cubic NiSi2 [Fm-3m], pressure: 8 GPa by PBEsol => average volume per atom 12 Å³ per atom [measured: NiSi2 (Fm-3m) at ambient pressure: volume = 13.17 Å³/atom (diffraction)]
CdSb [Pbca], -3% biaxial strain in the (010) plane by PBE => average volume per atom 29 Å³ per atom [measured: unstrained CdSb (Pbca): volume = 28.46 Å³/atom (diffraction)]
monoclinic ZrNbNi2 [Pm], uniaxially strained by -1.2% along [010] by r2SCAN => average volume per atom 15 Å³ per atom
hexagonal GaScN2 [P-6m2] by PBE => average volume per atom 13 Å³ per atom
monoclinic HfPtSe4 [P2/m] by rVV10 => average volume per atom 24 Å³ per atom
rhombohedral PbZnSe2 [R-3m] by PBE => average volume per atom 24 Å³ per atom
Hf2Zr3TaN6 [P3m1], -3% biaxial strain in the (0001) plane by AM05 => average volume per atom 11 Å³ per atom
Al4HfZrC5 [R3m], -0.75% uniaxial strain along [11-20] by MACE-MPA-0 (machine-learned potential) => average volume per atom 12 Å³ per atom
Nb3MoO8 [Cmmm], -2% biaxial strain in the (100) plane by SevenNet-0 (machine-learned potential) => average volume per atom 12 Å³ per atom
trigonal Cd4S3Se [P3m1], -1% (0001) biaxial strain by Stillinger-Weber (force field) => average volume per atom 25 Å³ per atom
orthorhombic Ge3Si5 [Amm2], +2% (100) biaxial strain by SevenNet-0 (machine-learned potential) => average volume per atom 22 Å³ per atom
InGaScAlO6 [Cm] by SevenNet-0 (machine-learned potential) => average volume per atom 12 Å³ per atom
tetragonal SrCa2F6 [I4/mmm], -1% (001) biaxial strain by LDA => average volume per atom 13 Å³ per atom
orthorhombic Sn3GeO8 [Immm], +0.5% (100) biaxial strain by PBEsol => average volume per atom 12 Å³ per atom
W3ReO12 [Cm], at 5 GPa by MS2 => average volume per atom 13 Å³ per atom
Pb2CGe [R3m] by PBE => average volume per atom 26 Å³ per atom
monoclinic Cd2SSe [Cm] by Stillinger-Weber (force field) => average volume per atom 26 Å³ per atom
monoclinic In7P4As3 [Cm] by PET-MAD-S 1.6 (machine-learned potential) => average volume per atom 27 Å³ per atom
PbSrRu2O6 [P4mm] by PBE => average volume per atom 13 Å³ per atom
orthorhombic PtNiGeSi [Pmc2_1] by PBEsol => average volume per atom 14 Å³ per atom
tetragonal YIn2AlN4 [I4/mmm] by PBEsol => average volume per atom 12 Å³ per atom
rhombohedral Li2NbVO6 [R3] by PBEsol => average volume per atom 10 Å³ per atom
InGa2PAs2 [P3m1] by PET-OMAD-S (machine-learned potential) => average volume per atom 24 Å³ per atom
trigonal HgZnSe2 [P3m1], -0.8% (0001) biaxial strain by PBE => average volume per atom 27 Å³ per atom
monoclinic Sc3AlN4 [P2_1/m] by r2SCAN => average volume per atom 11 Å³ per atom
rhombohedral Sc3Ga2N5 [R-3m] by PET-OMat-S (machine-learned potential) => average volume per atom 11 Å³ per atom
tetragonal BaSrHf2O6 [P4/mmm] by PET-OMat-S (machine-learned potential) => average volume per atom 14 Å³ per atom
hexagonal InGaS2 [P-6m2] by LDA => average volume per atom 23 Å³ per atom
rhombohedral Ge2SeTe [R-3m] by SevenNet-l3i5 (machine-learned potential) => average volume per atom 25 Å³ per atom
SrSnO3 [Imma], -1.5% biaxial strain in the (001) plane by PBEsol => average volume per atom 13 Å³ per atom [measured: unstrained SrSnO3 (Pnma): volume = 13.13 Å³/atom (diffraction)]
orthorhombic Be2DyGd [Pbcm] by PBE+U => average volume per atom 19 Å³ per atom
monoclinic Si4GeCSn2 [Cm], +0.75% (001) biaxial strain by PBEsol => average volume per atom 21 Å³ per atom